Simulation summary

Within hybrid DFT (HSE06), K2MoO4 (dipotassium molybdate) (space group C2/m) is found to have a theoretical band gap of 5.9 eV.

Within DFT (r2SCAN), CaB2O4 (space group Ima2) is found to have a theoretical band gap of 6.1 eV.

In the lab, BaCu2SiSe4 (P3221) shows a band gap of 2.62 eV (powder). Within hybrid DFT (HSE06), BaCu2SiSe4 (space group I222) is found to have a theoretical band gap of 1.5 eV.

Within r2SCAN+rVV10, KNb3O4N2 (space group Cm) (no spin) is found to have a theoretical band gap of 0.4 eV.

In experiments on CsInTe2 (I4/mcm), the band gap is 2.16 eV. CsInTe2 (space group I4/mcm) was studied in hybrid DFT (HSE06), where its theoretical band gap equals 2.1 eV.

TlLa2Cl7 (space group C2/m) was studied in hybrid DFT (HSE06), where its theoretical band gap equals 4.7 eV.

Within DFT (r2SCAN), LaCu2O4 (space group I41/a) is found to have a theoretical band gap of 0.4 eV.

Within hybrid DFT (HSE06), NeTl2Ca3O4 (space group P-3m1) is found to have a theoretical band gap of 2.5 eV.

Within hybrid DFT (HSE06), NaBO2 (sodium metaborate) (space group R-3c) is found to have a theoretical band gap of 4.8 eV.

Within GW (G0W0 from r2SCAN), MgIn2Se4 (magnesium indium selenide) (space group R-3m) is found to have a theoretical band gap of 1.7 eV.

As measured, Tl2Hg3Se4 (C2/c) has an optical gap of 1.57 eV (at an unstated temperature). Within hybrid DFT (HSE06), Tl2Hg3Se4 (space group C2/c) is found to have a theoretical band gap of 1.9 eV.

Sn3Ir2Te3 (space group R-3) was studied in DFT (r2SCAN), where its theoretical band gap equals 0.3 eV.